Simulation summary

Compound, Space group, Case, Functional, Remark, V/N [Å³ per atom], experimental value
GaAlPtNiZr₈, P4, periodic 2/2 multilayer, SevenNet-l3i5 (machine-learned potential), -, 20.3, -
CrMoGe2O4, R-3m, 1 + 1 superlattice, DFT-r2SCAN, -, 11.9, -
GeGaBiSe, P3m1, -, rev-vdW-DF2, -, 28.2, -
TiZrLa₂Ge₂, P4̄m2, -, DFT-PBEsol, -, 23.4, -
SnTiZr₂S₂Se₆, Cm, periodic 1/1 multilayer, HSE06+D3(BJ), -, 22.8, -
AuCuBa₄As₂, P4/mmm, periodic 1/1 multilayer, DFT-r2SCAN, -, 31.4, -
Sn2Pb2SSeTe2, R3m, 2 + 2 superlattice, PET-MAD-S 1.6 (machine-learned potential), -, 30.5, -
PtW, Pmma, -, LAK, -, 15.5, -
GaInRb₂As₂H₂, P3m1, periodic 2/2 multilayer, DFT-r2SCAN, -, 24.8, -
Sn₄AuSb, R3̄m, -, DFT-r2SCAN, -, 28.1, -
TiHfCSi, Pm, -, DFT-PBEsol, -, 13.9, -
Ag2InGaO4, P2/c, 2 + 2 superlattice, DFT-r2SCAN, -, 13.4, -
Zn2PN3, Cmc21, -, PET-OMat-S (machine-learned potential), -, 10.8, -
Hg2OTe, I-42d, -, SevenNet-l3i5 (machine-learned potential), doubtful: it relaxed to a cell whose proportions differ from the given one's by over 8%, 25.6, -
ZnSnGePBi, P1, -, DFT-PBEsol, -, 24.3, -
RuPd, P6̄m2, periodic 3/3 multilayer, DFT-HSE06, -, 14.0, -
ZnSbP, R3m, -, DFT (LDA), -, 19.8, -
Cs2LuScTe4, R-3m, 1 + 1 superlattice, DFT-HSE06, -, 37.3, -
Ti4AlGaO2, P-3m1, 2 + 2 superlattice, DFT-r2SCAN, -, 12.7, -
PdCuIn2Bi, P3m1, -, DFT-r2SCAN, -, 21.6, -
ZrTiSi2O8, Pmma, 2 + 2 superlattice, DFT-PBEsol, -, 10.3, -
CrB-type VB, -, -, DFT-r2SCAN, -, 9.0, volume 9.43 Å³/atom (diffraction)
AlAg, P-6m2, 3 + 3 superlattice, DFT-PBEsol, -, 16.4, AlAg (R-3m): volume 17.18 Å³/atom (diffraction)
CuGeAsS, R3m, -, DFT-r2SCAN, -, 20.0, -
WO₃, P6₃, -, DFT-PBEsol, -, 11.9, WO3 (P21/c): volume 13.22 Å³/atom (diffraction)
Ni₂ZrSiGe, I4mm, periodic 3/3 multilayer, SevenNet-l3i5 (machine-learned potential), -, 14.5, -
ordered In₀.₅Ga₀.₅As, P3m1, periodic 3/3 multilayer, MACE-MPA-0+D3(BJ) (machine-learned potential), -, 25.9, -
MoAs, I4₁md, -, DFT-HSE06, -, 15.8, -
Ag₂SiTeSe₂, Cmc2₁, -, DFT-r2SCAN, -, 26.7, -
LuY, P3̄m1, periodic 4/4 multilayer, DFT-PBEsol, -, 29.4, -
Sc6Ru4FeCo, Pmmm, 1 + 1 superlattice, DFT-r2SCAN, doubtful, 16.3, -
La₂MgCN, Cmme, periodic 2/2 multilayer, DFT-PBEsol, -, 19.7, -